First-principles data

CaTeF6 in No. 12
functional: DFT (PBEsol)
remark: doubtful: two programs disagree under PBEsol
V/N: 19.9 Å³ per atom

Cs2KGaF6 in Fm-3m
functional: TM
V/N: 17.8 Å³ per atom

K2NiCl4 in No. 139
functional: DFT-LDA
remark: doubtful
V/N: 22.4 Å³ per atom

MgCd8 in I4/mmm
functional: DFT-LDA
V/N: 19.8 Å³ per atom

CeAs5 in No. 11, 3 GPa
functional: PET-OMat-S (machine-learned potential)
V/N: 21.9 Å³ per atom

Hf3TiO8 in No. 166, 4 GPa
functional: DFT (PBEsol)
V/N: 10.1 Å³ per atom

CrCu3 in Pmmn, +1% biaxial strain in the (001) plane
functional: PET-OMat-S (machine-learned potential)
V/N: 12.7 Å³ per atom

spinel silicon nitride
functional: PET-OMAD-S (machine-learned potential)
V/N: 8.3 Å³ per atom
measured: Si3N4 (P63/m): volume 10.39 Å³/atom (150 K, diffraction)